| compound | space group | case | expt. | theory | remark | result |
|---|---|---|---|---|---|---|
| ScNbMo2Fe2 | Imm2 | ε_[010] = -0.5%, uniaxial | - | DFT-PBEsol | - | density of states within about 0.2 eV of the Fermi energy 1.103 states/eV per atom; energy relative to the unstrained structure 0.381 meV/atom; stress along the uniaxial loading direction (positive for tension) -1.216 GPa |
| RuNiGe4 | R-3m | - | - | SCAN | - | density of states within about 0.2 eV of the Fermi energy 0.453 states/eV per atom |
| Hf2Nb3CN4 | Immm | - | - | LAK | - | density of states within about 0.2 eV of the Fermi energy 0.379 states/eV per atom |
| NbVO4 | Cmmm | +2.25% uniaxial strain along [001], other dimensions held | - | WC | - | density of states within about 0.2 eV of the Fermi energy 0.637 states/eV per atom; degree of spin polarisation around EF 93.01 %; maximum atom-resolved spin moment 1.716 Bohr magnetons |
| 1T-TiSe2 | - | +1% biaxial strain parallel to (0001) | - | DFT-r2SCAN | - | density of states within about 0.2 eV of the Fermi energy 0.226 states/eV per atom; average Fermi velocity 3.698 10⁵ m/s |
| SnCd2Se2Te | P3m1 | 4.5 GPa | - | DFT-r2SCAN | - | density of states within about 0.2 eV of the Fermi energy 0.127 states/eV per atom |
| VSnSe4 | P-3m1 | -3.6% biaxial strain in the (0001) plane, other dimensions held | - | DFT (LDA) | doubtful: the average over energy may be far from the value at the Fermi level itself, and can even change the other way | density of states within about 0.2 eV of the Fermi energy 0.462 states/eV per atom |
| Ag2CuSn | P2_1/m | ε_[001] = +1%, uniaxial | - | DFT-PBE | - | density of states within about 0.2 eV of the Fermi energy 0.248 states/eV per atom |
| SnIn2Se2Te2 | R3m | - | - | rev-vdW-DF2 | - | density of states within about 0.2 eV of the Fermi energy 0.236 states/eV per atom |
| Sr3Zr3In2N2 | P-4m2 | -1.2% biaxial strain in the (001) plane | - | DFT-PBE | - | density of states within about 0.2 eV of the Fermi energy 0.523 states/eV per atom |
| Au | Fm-3m | - | shear modulus 29 GPa, Young's modulus 79 GPa (fcc), C11 190 GPa, C12 157 GPa (fcc, single crystal, 298 K) | DFT-r2SCAN | - | density of states within about 0.2 eV of the Fermi energy 0.272 states/eV per atom; average Fermi velocity 14.20 10⁵ m/s; Hill shear modulus 20.03 GPa; Hill Young's modulus EH 57.59 GPa; stiffness matrix element C11 169.6 GPa; stiffness matrix element C12 146.3 GPa |
| α′-CoFe | - | 6 GPa | CoFe (CuZn type, Pm-3m) at ambient pressure: ordered moment 3 μB (for Fe, ordered state) | LDA (VWN) | - | density of states within about 0.2 eV of the Fermi energy 0.824 states/eV per atom; degree of spin polarisation around EF -68.17 %; maximum atom-resolved spin moment 2.623 Bohr magnetons |
| Ta2NbMo2C5 | I4/mmm | (001) in-plane biaxial strain of -3%, no out-of-plane cell relaxation | - | DFT-PBE | - | density of states within about 0.2 eV of the Fermi energy 0.346 states/eV per atom; energy relative to the unstrained structure 58.41 meV/atom; avg. in-plane stress (+ = tension) -30.76 GPa |
| Na2PbSnO4 | P-6m2 | - | - | revTPSS | - | density of states within about 0.2 eV of the Fermi energy 0.107 states/eV per atom |
| AlVO3 | R3c | - | - | DFT (LDA) | - | density of states within about 0.2 eV of the Fermi energy 0.693 states/eV per atom; degree of spin polarisation around EF 100 % |
| Sr2TiNbO6 | P4/mmm | (100) in-plane biaxial strain of +2.4%, no out-of-plane cell relaxation | - | DFT (LDA) | - | density of states within about 0.2 eV of the Fermi energy 0.226 states/eV per atom |
| NiFe | C2/m | (100) in-plane biaxial strain of +1.5%, no out-of-plane cell relaxation | unstrained NiFe (alloy, Fm-3m): ordered moment 2.6 μB (for Fe, neutron diffuse scattering) | DFT (LDA) | - | density of states within about 0.2 eV of the Fermi energy 0.911 states/eV per atom; average Fermi velocity 2.931 10⁵ m/s; degree of spin polarisation around EF -63.13 %; maximum atom-resolved spin moment 2.667 Bohr magnetons |
| CsCl-type LiAu | - | - | - | PW91 | - | density of states within about 0.2 eV of the Fermi energy 0.245 states/eV per atom; average Fermi velocity 8.810 10⁵ m/s |
| CuAu-I-type MnPd | - | - | MnPd (CuAuI type, P4/mmm): ordered moment 4.4 μB (for Mn, 298 K, neutron diffraction) | AM05 | not the ground state | density of states within about 0.2 eV of the Fermi energy 0.457 states/eV per atom; average Fermi velocity 5.470 10⁵ m/s; degree of spin polarisation around EF -39.24 %; maximum atom-resolved spin moment 3.838 Bohr magnetons |
| rock-salt ZrN | Fm-3m | - | - | DFT-PBE | - | density of states within about 0.2 eV of the Fermi energy 0.338 states/eV per atom; average Fermi velocity 10.12 10⁵ m/s |
| Ta | Im-3m | - | - | DFT-PBEsol | - | density of states within about 0.2 eV of the Fermi energy 1.309 states/eV per atom; average Fermi velocity 6.094 10⁵ m/s |
| Pb2HgSn2Te5 | P4mm | (001) in-plane biaxial strain of +2%, no out-of-plane cell relaxation | - | DFT (LDA) | doubtful: the k-mesh, or the interpolation on it, may be too coarse | density of states within about 0.2 eV of the Fermi energy 0.362 states/eV per atom |
| Ag2PdAl | F-43m | - | - | vdW-DF | - | density of states within about 0.2 eV of the Fermi energy 0.340 states/eV per atom; average Fermi velocity 11.15 10⁵ m/s |
| TiNb3Mo2C3 | P3m1 | - | - | DFT-PBEsol | - | density of states within about 0.2 eV of the Fermi energy 0.534 states/eV per atom |